Simulation summary

Q: What does r2SCAN+rVV10 give for EuPb (P4/mmm)?
A: The bulk modulus is 42 GPa.

Q: What does r2SCAN give for TaMoC₂ (R3̄m)?
A: The volume is 10.7 Å³/atom.

Task: estimate the HSE06 result for ordered Mg₀.₂₅Zn₀.₇₅Te (Pmn2₁).
Answer: calculated least direct gap 2.50 eV
As measured, Mg0.25Zn0.75Te (alloy, F-43m) has a band gap of 2.4 eV (UV-vis-NIR transmittance).

Task: estimate the r2SCAN result for gamma-Nb₄N₃ (I4/mmm).
Answer: shear modulus 155.6 GPa and Young's modulus 398 GPa

Q: What does r2SCAN+rVV10 give for tetragonal bismuth oxide iodide?
A: The exfoliation energy is 17.1 meV/Å².

Q: What does r2SCAN give for LaMn₂Si₂ (I4/mmm)?
A: The volume is 18.5 Å³/atom.
In experiments on it, the volume is 17.96 Å³/atom (diffraction).

Task: estimate the PBEsol, harmonic result for YMn₇O₁₂ (Im3̄).
Answer: lowest optical phonon at Γ (negative if imaginary) by PBEsol 88 cm⁻¹, highest phonon at Γ without the LO shift by PBEsol 573 cm⁻¹, lowest phonon among the waves that double the cell (negative if imaginary) by PBEsol 67 cm⁻¹, most imaginary phonon (negative, or 0 if there is none) by PBEsol 0 cm⁻¹, top of the phonon spectrum by PBEsol 573 cm⁻¹ and mean phonon frequency by PBEsol 335 cm⁻¹

Q: What does r2SCAN give for K₂MnSe₄ (I4̄2d)?
A: The density is 3.33 g/cm³, the energy above competing phases is 54 meV/atom and the cohesive energy is 3.06 eV/atom.